- Sc4YN5 [R-3m], ε_biax = -1.5% in the (0001) plane: PET-OMAD-S (machine-learned potential) mean atomic volume 11.5 Å³ per atom
- ordered SnS0.5Se0.5, ultrathin sheet: PBE average in-plane Young's modulus of the sheet 27.65 N/m
- Co2Pt2SiGe [P-6m2]: PBEsol density of states within about 0.2 eV of the Fermi energy 0.705 states/eV per atom, spin polarisation near the Fermi level -15.00 %, maximum local spin moment 0.774 Bohr magnetons
- MnBaKO3 [Cmce]: PBE+U net magnetic moment μ 0.67 μ_B/atom
- In2TeSe [R3m]: r²SCAN+rVV10 harmonic mean of the directional hole effective masses 0.153 mₑ
- hexagonal-diamond Ge [P63/mmc], ε_biax = -0.75% in the (0001) plane: r2SCAN lowest ω_opt(Γ) (< 0 if imaginary) 57.11 cm-1
- HfZrTi2O8 [Pm], +1.6% biaxial strain in the (001) plane: PBEsol calculated direct band gap 3.321 eV
- Sn3HfO8 [P-4m2]: PBE mean atomic volume 11.8 Å³ per atom
- Al4Cu2Ni3Ir [P3m1]: PBEsol mean atomic volume 13.5 Å³ per atom
- NiAs-type NiSb, ε_biax = +1% in the (0001) plane: PET-MAD-S 1.6 (machine-learned potential) mean atomic volume 17.3 Å³ per atom [experimental value: unstrained NiSb (P63/mmc): volume = 17.22 Å³/atom (diffraction)]
- Ti2HfCN2 [Imm2]: PBE ΔHf -1.62 eV per atom
- PbAl2SrO6 [Imm2]: MACE-MPA-0 (machine-learned potential) mean atomic volume 11.1 Å³ per atom